Calculated properties

compound  symmetry  case  lab value  method  remark  highest phonon wavenumber at q = 0 (without LO–TO splitting) [cm⁻¹]
TiMn2O6  P-31m  -  -  SevenNet-0 (machine-learned potential)  not the ground state; without LO-TO splitting  665
orthorhombic Sc2Se3  Immm  -  -  LDA  without LO-TO splitting  284
Co3Ge  Pm-3m  -  -  r2SCAN  doubtful; without LO-TO splitting  266
hexagonal SrCuP  P63/mmc  on the lattice of BaCuP  -  HSE06  without LO-TO splitting  205
rhombohedral Hg4Cd3Se2Te5  R3m  -  -  PBEsol  without LO-TO splitting  178
tetragonal BeCd3Te4  I-42m  -  -  N12  without LO-TO splitting  425
MgZrRuRh  F-43m  -  -  HSE06  without LO-TO splitting  306
orthorhombic V3PtB4  Pmmm  -  -  PET-OMat-S (machine-learned potential)  without LO-TO splitting  875
hexagonal CSi3  P-6m2  -  -  r2SCAN  without LO-TO splitting  762
orthorhombic ScTiCu2  Pmma  -  -  SevenNet-l3i5 (machine-learned potential)  doubtful; without LO-TO splitting  249
trigonal InAl5P4As2  P3m1  -  -  PET-MAD-S 1.6 (machine-learned potential)  without LO-TO splitting  465
SrMn2Sb2  P-3m1  +2% biaxial strain in the (0001) plane  -  SevenNet-l3i5 (machine-learned potential)  not the ground state; doubtful: it relaxed to a cell whose proportions differ from the given one's by over 8%; without LO-TO splitting  126
Ag2HgGeSSe3  Cm  +1% biaxial strain in the (001) plane, other dimensions held  -  PBEsol  without LO-TO splitting  329
zinc-blende CdTe  -  +3% shear strain between [001] and [110]  unstrained CdTe (F-43m): highest zone-centre phonon = 141 cm⁻¹ (Raman scattering)  optB88-vdW  doubtful: the differences between the cells may be largely numerical noise or rounding; without LO-TO splitting  134
monoclinic ordered K0.4Na0.6H  C2/m  -  -  HSE06  without LO-TO splitting  926
orthorhombic ordered Hg0.75Zn0.25Te  Amm2  -  -  Stillinger-Weber (force field)  without LO-TO splitting  253
V3Ni2  I4/mmm  -  -  MEAM (force field)  without LO-TO splitting  392
rhombohedral SnSi3CGe3  R3m  -  -  r2SCAN  without LO-TO splitting  729
orthorhombic CaMgPd2O6  Amm2  -  -  r²SCAN+D3(BJ)  without LO-TO splitting  697
trigonal MgHg2Zn3Te6  P3m1  -1.2% uniaxial strain along [0001]  -  PET-OMAD-S+D3(BJ) (machine-learned potential)  without LO-TO splitting  290
trigonal Ga4In2As5Sb  P3m1  -  -  PET-MAD-S 1.6 (machine-learned potential)  without LO-TO splitting  267
Cd4Hg2Se4TeS  Cm  -  -  PET-MAD-S 1.6 (machine-learned potential)  without LO-TO splitting  250
cubic InNbF6  Fm-3m  -  -  HSE06  without LO-TO splitting  682
monoclinic PdAu4Sn  C2/m  +2.25% biaxial strain in the (010) plane  -  r2SCAN  without LO-TO splitting  135